{"formula": "AgTe", "sg": "F-43m, #216", "xc": "MS2", "volume [Å3/atom]": 29.6, "experiment": "AgTe (Pnma): volume 25.74 Å³/atom (diffraction)"}
{"formula": "Ba2SrZr3O9", "sg": "P4/mmm, #123", "xc": "GGA-PBE", "compression modulus [GPa]": 151}
{"formula": "MoPb2", "sg": "P6_222, #180", "xc": "LDA", "remark": "doubtful: it includes the strain energy of another functional's geometry", "E_form [eV atom⁻¹]": 0.62}
{"formula": "LiNb2AgO6", "sg": "R32", "case": "-1% uniaxial strain along [0001]", "xc": "GGA-PBE", "theoretical bandgap energy [eV]": 1.37}
{"formula": "HfMoSe3Te", "sg": "P3m1, #156", "xc": "optB88-vdW", "E_form [eV atom⁻¹]": -0.73}
{"formula": "CdI2-type tin diselenide", "xc": "GW (G₀W₀@PBE)", "theoretical bandgap energy [eV]": 0.80, "experiment": "band gap 1.31 eV (indirect absorption edge at 5-300 K)"}
{"formula": "LaLuTa2O8", "sg": "P2, #3", "xc": "mBJ", "remark": "doubtful", "electron band mass [m₀]": 5.44}
{"formula": "thallium bismuth selenide", "sg": "R-3m, #166", "case": "-1% biaxial strain in the (0001) plane", "xc": "r2SCAN+rVV10", "ΔE vs. the undeformed cell [meV per atom]": 1.306, "⟨σ∥⟩ (tension positive) [GPa]": -0.686}
{"formula": "InAsNi2O6", "sg": "R3, #146", "case": "on the lattice of InSbNi2O6", "xc": "GGA-PBE", "largest on-site spin moment [μ_B]": 1.451}
{"formula": "ordered Ge2.5Si0.5N4", "sg": "R-3m, #166", "case": "+1.5% biaxial strain in the (11-20) plane", "xc": "LDA", "theoretical minimum direct band gap [eV]": 1.723}
{"formula": "K3TaNb2O9", "sg": "Amm2, #38", "case": "+4.5% biaxial strain in the (100) plane, other dimensions held", "xc": "r²SCAN", "remark": "doubtful", "harmonic mean of the directional hole effective masses [m₀]": 1.776}
{"formula": "Si2COS", "sg": "Cc", "case": "-2.4% uniaxial strain along [010]", "xc": "GGA-PBEsol", "harmonic mean of the directional hole effective masses [m₀]": 1.263, "ΔE vs. the undeformed cell [meV per atom]": 2.451, "uniaxial tensile stress (negative in compression) [GPa]": -1.954}
{"formula": "GeO2", "sg": "P6422", "xc": "r²SCAN", "theoretical bandgap energy [eV]": 3.92, "experiment": "GeO2 (rutile, P42/mnm): band gap 4.68 eV (10 K, optical absorption)"}
{"formula": "ordered AsSbS1.5TeSe0.5", "case": "2D form", "xc": "AM05", "electron band mass [m₀]": 0.27}
{"formula": "Sn2SSe", "case": "sheet, on the lattice of Ge2SSe", "xc": "PBE0@PBE", "IP [eV]": 4.81}
{"formula": "MoSeTe", "sg": "P-6m2, #187", "case": "+1.5% biaxial strain in the (0001) plane", "xc": "rev-vdW-DF2", "ΔE vs. the undeformed cell [meV per atom]": 5.380, "⟨σ∥⟩ (tension positive) [GPa]": 2.525}
{"formula": "WMo", "sg": "Cmmm", "xc": "PET-OMAD-S (machine-learned potential)", "E_form [eV atom⁻¹]": 0.00}
{"formula": "Rb3Cl2I", "sg": "P-6m2, #187", "xc": "LDA", "static dielectric constant ε0": 5.1}
{"formula": "TaV3O8", "sg": "Cmmm, #65", "xc": "PET-OMat-S (machine-learned potential)", "lowest zone-centre optic mode frequency (negative when imaginary) [1/cm]": 66.94}
{"formula": "CuPt-ordered InAlP2", "sg": "R3m", "xc": "BLYP", "remark": "doubtful: it includes the strain energy of another functional's geometry", "E_form [eV atom⁻¹]": -0.54}
{"formula": "TaWC2", "sg": "R-3m, #166", "xc": "GGA-PBE", "remark": "doubtful: the k-mesh, or the interpolation on it, may be too coarse", "average DOS within approximately ±0.2 eV of the Fermi level [states/eV per atom]": 0.380}
{"formula": "MnFe2Si", "sg": "R-3m", "case": "-2% biaxial strain in the (11-20) plane", "xc": "CHGNet 0.3.0 (machine-learned potential)", "ΔE vs. the undeformed cell [meV per atom]": 6.812, "⟨σ∥⟩ (tension positive) [GPa]": -5.316}
{"formula": "BaMnF4", "sg": "Cmc21", "case": "no spin", "xc": "r²SCAN", "energy referenced to the solution from a ferromagnetic initial guess [meV per Mn atom]": 3495}
{"formula": "ordered In0.75Ga0.25As", "sg": "R3m, #160", "xc": "PET-OMat-S (machine-learned potential)", "volume [Å3/atom]": 28.2}
{"formula": "ordered Ba0.5Ca0.5ZrO3", "sg": "I-42m, #121", "xc": "rigid-ion Morse (force field)", "lowest zone-centre optic mode frequency (negative when imaginary) [1/cm]": -75.65}
{"formula": "InAl2NP2", "sg": "I-4m2, #119", "xc": "PET-OMat-S (machine-learned potential)", "lowest zone-centre optic mode frequency (negative when imaginary) [1/cm]": 81.46}
{"formula": "Mg3Y2As4", "sg": "P-43m, #215", "case": "+1.5% biaxial strain in the (001) plane", "xc": "GGA-PBE", "lowest zone-centre optic mode frequency (negative when imaginary) [1/cm]": 72.44, "one-third of the trace of the high-frequency dielectric tensor": 8.188, "orientationally averaged refractive index in the long-wavelength limit": 2.861}
{"formula": "Li3CoF6", "sg": "R-3, #148", "xc": "PET-OMat-S (machine-learned potential)", "G_Hill [GPa]": 22.06, "E_VRH [GPa]": 57.79, "elastic stiffness coefficient c11 [GPa]": 86.36, "elastic stiffness coefficient c12 [GPa]": 41.49, "elastic stiffness coefficient c13 [GPa]": 32.75, "elastic stiffness coefficient c33 [GPa]": 73.23}
{"formula": "Ti2TaWCo8", "sg": "R3m, #160", "case": "+2% biaxial strain in the (0001) plane", "xc": "GGA-PBE", "magnetization M [Bohr magnetons per atom]": 0.26}
{"formula": "Lu6Fe2In", "sg": "Immm", "xc": "GGA-PBE", "magnetization M [Bohr magnetons per atom]": 0.17}
{"formula": "AlB5Sb6", "sg": "Amm2, #38", "xc": "vdW-DF", "remark": "doubtful: it relaxed to a cell whose proportions differ from the given one's by over 8%", "theoretical bandgap energy [eV]": 0.06}
{"formula": "aluminum", "sg": "Fm-3m, #225", "case": "-2.4% biaxial strain in the (110) plane", "xc": "GGA-PBE", "theoretical bandgap energy [eV]": 0.00, "experiment": "unstrained Al (Fm-3m): band gap 0 eV (a metal, no gap)"}